DFT results

Compound	Space group	System	Theory	Result	experiment
Pt10NiPd	P2/m	-	DFT-r2SCAN	unit-cell edge length a 5.404 Å; lattice parameter b 4.739 Å; cell length c 7.242 Å; mass per unit volume 19.29 g/cm^3; nearest-neighbor distance averaged over all atoms 2.676 Å; angle β between the conventional lattice vectors a and c 100.8 degrees	-
ordered Mg0.6Zn0.4S0.4Te0.6	Imm2	-	DFT-PBEsol	unit-cell edge length a 4.249 Å; lattice parameter b 4.252 Å; cell length c 29.61 Å; mass per unit volume 4.038 g/cm^3; nearest-neighbor distance averaged over all atoms 2.550 Å	-
GeSi5	P-3m1	-2% uniaxial strain along [0001]	DFT-r2SCAN	unit-cell edge length a 3.887 Å; cell length c 18.57 Å; mass per unit volume 2.912 g/cm^3; nearest-neighbor distance averaged over all atoms 2.340 Å; shortest center-to-vertex distance in the Si coordination polyhedron 2.328 Å; longest Si bond length in the first coordination shell 2.367 Å	-
ordered Ga0.25Al0.75P0.75As0.25	Pm	-	DFT-HSE06	unit-cell edge length a 6.760 Å; lattice parameter b 3.904 Å; cell length c 6.761 Å; mass per unit volume 3.144 g/cm^3; nearest-neighbor distance averaged over all atoms 2.377 Å; angle β between the conventional lattice vectors a and c 109.5 degrees	-
NiPd7B4	Cm	-1.6% uniaxial strain along [001]	DFT-r2SCAN	unit-cell edge length a 9.368 Å; lattice parameter b 6.301 Å; cell length c 6.720 Å; mass per unit volume 9.521 g/cm^3; nearest-neighbor distance averaged over all atoms 2.058 Å; shortest center-to-vertex distance in the Ni coordination polyhedron 1.982 Å	-
ordered Ag2In0.5Ga0.5	Cmcm	-0.5% biaxial strain in the (100) plane	DFT-r2SCAN	unit-cell edge length a 8.673 Å; lattice parameter b 10.94 Å; cell length c 4.546 Å; mass per unit volume 9.488 g/cm^3; nearest-neighbor distance averaged over all atoms 2.786 Å; shortest center-to-vertex distance in the Ga coordination polyhedron 2.650 Å	-
X2-Y2SiO5	C2/c	+0.5% biaxial strain in the (010) plane	DFT-r2SCAN	unit-cell edge length a 14.51 Å; lattice parameter b 6.725 Å; cell length c 10.48 Å; mass per unit volume 4.389 g/cm^3; nearest-neighbor distance averaged over all atoms 1.849 Å; shortest center-to-vertex distance in the Si coordination polyhedron 1.619 Å	Y2SiO5 (C2/c): a = 14.406, b = 6.728, c = 10.421 Å (diffraction, on the paper's own axes); unstrained Y2SiO5 (C2/c): density = 4.54 g/cm³
TaV2	Cmmm	-0.8% uniaxial strain along [100]	DFT-r2SCAN	unit-cell edge length a 4.367 Å; lattice parameter b 13.17 Å; cell length c 3.121 Å; mass per unit volume 10.46 g/cm^3; nearest-neighbor distance averaged over all atoms 2.629 Å; shortest center-to-vertex distance in the Ta coordination polyhedron 2.686 Å	-
FeCo2Sn	P4/mmm	-1.6% biaxial strain in the (001) plane	DFT-PBEsol	unit-cell edge length a 3.994 Å; cell length c 3.205 Å; mass per unit volume 9.500 g/cm^3; nearest-neighbor distance averaged over all atoms 2.560 Å; shortest center-to-vertex distance in the Fe coordination polyhedron 2.560 Å; longest Fe bond length in the first coordination shell 3.205 Å	-
C18H10F3NO6S4	P-1	at 1 GPa	rVV10	unit-cell edge length a 7.779 Å; lattice parameter b 7.790 Å; cell length c 16.29 Å; mass per unit volume 1.912 g/cm^3; nearest-neighbor distance averaged over all atoms 1.280 Å; shortest center-to-vertex distance in the F coordination polyhedron 1.363 Å	C18H10F3NO6S4 (P-1): a = 7.893, b = 8.096, c = 16.569 Å (single crystal, 300 K, single-crystal X-ray diffraction, on the paper's own axes)
Y2Fe2In	Cmmm	-	DFT-r2SCAN	unit-cell edge length a 3.698 Å; lattice parameter b 13.54 Å; cell length c 4.139 Å; mass per unit volume 6.481 g/cm^3; nearest-neighbor distance averaged over all atoms 2.572 Å; shortest center-to-vertex distance in the Fe coordination polyhedron 2.098 Å	-
Bi3Se4	R-3m	-2% biaxial strain in the (0001) plane	r²SCAN+D3(BJ)	unit-cell edge length a 4.235 Å; cell length c 38.93 Å; mass per unit volume 7.769 g/cm^3; nearest-neighbor distance averaged over all atoms 2.888 Å; shortest center-to-vertex distance in the Bi coordination polyhedron 2.833 Å; longest Bi bond length in the first coordination shell 3.162 Å	unstrained Bi3Se4 (R-3m): a = 4.22, c = 40.4 Å (diffraction)
post-aragonite CaCO3	Pmmn	at 6 GPa	DFT-r2SCAN	unit-cell edge length a 4.907 Å; lattice parameter b 4.718 Å; cell length c 4.253 Å; mass per unit volume 3.376 g/cm^3; nearest-neighbor distance averaged over all atoms 1.510 Å; shortest center-to-vertex distance in the C coordination polyhedron 1.279 Å	CaCO3 (trigonal (marble), R-3c) at ambient pressure: density = 2.71 g/cm³
Ga3PAsSb	P3m1	-	DFT-PBEsol	unit-cell edge length a 4.058 Å; cell length c 9.971 Å; mass per unit volume 5.101 g/cm^3; nearest-neighbor distance averaged over all atoms 2.439 Å	-
Ru4Pd4Ni	I4/mmm	+1% uniaxial strain along [001]	DFT-r2SCAN	unit-cell edge length a 8.125 Å; cell length c 3.810 Å; mass per unit volume 11.73 g/cm^3; nearest-neighbor distance averaged over all atoms 2.615 Å; shortest center-to-vertex distance in the Ni coordination polyhedron 2.690 Å; longest Ni bond length in the first coordination shell 2.800 Å	-
Ti5Nb	Amm2	-	DFT-r2SCAN	unit-cell edge length a 4.434 Å; lattice parameter b 3.254 Å; cell length c 14.48 Å; mass per unit volume 5.281 g/cm^3; nearest-neighbor distance averaged over all atoms 2.799 Å; shortest center-to-vertex distance in the Nb coordination polyhedron 2.790 Å	-
Ni7GeAs2	I4/mmm	-	DFT-r2SCAN	unit-cell edge length a 3.614 Å; cell length c 18.89 Å; mass per unit volume 8.528 g/cm^3; nearest-neighbor distance averaged over all atoms 2.375 Å	-
SrNbNO2	P4/mmm	-	DFT-r2SCAN	unit-cell edge length a 4.032 Å; cell length c 4.068 Å; mass per unit volume 5.687 g/cm^3; nearest-neighbor distance averaged over all atoms 2.187 Å	-
ordered Ba0.5Ca0.5Rh2In	P2/m	-	DFT-r2SCAN	unit-cell edge length a 5.950 Å; lattice parameter b 4.617 Å; cell length c 7.455 Å; mass per unit volume 6.958 g/cm^3; nearest-neighbor distance averaged over all atoms 2.720 Å; angle β between the conventional lattice vectors a and c 107.4 degrees	-
B2PAs	P3m1	+1.2% biaxial strain in the (0001) plane	DFT-PBEsol	unit-cell edge length a 3.311 Å; cell length c 5.417 Å; mass per unit volume 4.117 g/cm^3; nearest-neighbor distance averaged over all atoms 1.999 Å; shortest center-to-vertex distance in the B coordination polyhedron 1.969 Å; longest B bond length in the first coordination shell 2.092 Å	-
ordered In0.4Ga0.6P0.8Sb0.2	R3m	-3% uniaxial strain along [11-20]	DFT-r2SCAN	unit-cell edge length a 4.083 Å; cell length c 50.39 Å; mass per unit volume 4.788 g/cm^3; nearest-neighbor distance averaged over all atoms 2.424 Å; shortest center-to-vertex distance in the In coordination polyhedron 2.508 Å; longest In bond length in the first coordination shell 2.560 Å	-
C5H5Cl3Zr	P21/m	at 1.5 GPa	HSE06+D3	unit-cell edge length a 6.332 Å; lattice parameter b 10.41 Å; cell length c 6.539 Å; mass per unit volume 2.249 g/cm^3; nearest-neighbor distance averaged over all atoms 1.443 Å	-
ordered LaAs0.8Sb0.2	I4/mmm	-	DFT-r2SCAN	unit-cell edge length a 4.440 Å; cell length c 31.33 Å; mass per unit volume 6.002 g/cm^3; nearest-neighbor distance averaged over all atoms 3.086 Å; shortest center-to-vertex distance in the La coordination polyhedron 3.053 Å; longest La bond length in the first coordination shell 3.250 Å	-
Ho5Fe2C7	Cmmm	-	DFT-PBE	unit-cell edge length a 7.677 Å; lattice parameter b 14.11 Å; cell length c 3.471 Å	-
MoAs2	Cmc21	-	DFT-r2SCAN	unit-cell edge length a 3.276 Å; lattice parameter b 11.77 Å; cell length c 5.321 Å; mass per unit volume 7.958 g/cm^3; nearest-neighbor distance averaged over all atoms 2.466 Å; shortest center-to-vertex distance in the As coordination polyhedron 2.404 Å	-
Li2CuAsS4	I-42m	-	DFT-r2SCAN	unit-cell edge length a 5.265 Å; cell length c 11.07 Å; mass per unit volume 3.036 g/cm^3; nearest-neighbor distance averaged over all atoms 2.261 Å	-
Rb2PbCd2Se4	C2/m	at 6 GPa	DFT-r2SCAN	unit-cell edge length a 15.71 Å; lattice parameter b 4.234 Å; cell length c 7.741 Å; mass per unit volume 6.282 g/cm^3; nearest-neighbor distance averaged over all atoms 2.793 Å; shortest center-to-vertex distance in the Cd coordination polyhedron 2.546 Å	-
In4CuO7	C2/m	-	DFT-r2SCAN	unit-cell edge length a 11.71 Å; lattice parameter b 3.686 Å; cell length c 9.279 Å; mass per unit volume 6.460 g/cm^3; nearest-neighbor distance averaged over all atoms 2.023 Å; angle β between the conventional lattice vectors a and c 125.5 degrees	-
CuAlO2	R3m	-	DFT-PBEsol	unit-cell edge length a 3.116 Å; cell length c 15.71 Å; mass per unit volume 4.620 g/cm^3; nearest-neighbor distance averaged over all atoms 1.824 Å	CuAlO2 (rhombohedral, R-3m): density = 5.104 g/cm³ (X-ray)
Na2MnSnO4	P2/m	spins ferromagnetic	DFT-r2SCAN	unit-cell edge length a 5.535 Å; lattice parameter b 3.176 Å; cell length c 5.689 Å; mass per unit volume 4.980 g/cm^3; nearest-neighbor distance averaged over all atoms 2.175 Å; angle β between the conventional lattice vectors a and c 109.0 degrees	-
CdGa4Sb4Se	R3m	+0.8% biaxial strain in the (0001) plane	DFT-HSE06	unit-cell edge length a 4.372 Å; cell length c 53.05 Å; mass per unit volume 5.432 g/cm^3; nearest-neighbor distance averaged over all atoms 2.628 Å; shortest center-to-vertex distance in the Ga coordination polyhedron 2.449 Å; longest Ga bond length in the first coordination shell 2.669 Å	-
S2As2O9	P21/c	at 1.5 GPa	r²SCAN+D3(BJ)	unit-cell edge length a 6.601 Å; lattice parameter b 6.460 Å; cell length c 15.79 Å; mass per unit volume 3.534 g/cm^3; nearest-neighbor distance averaged over all atoms 1.539 Å; shortest center-to-vertex distance in the O coordination polyhedron 1.432 Å	-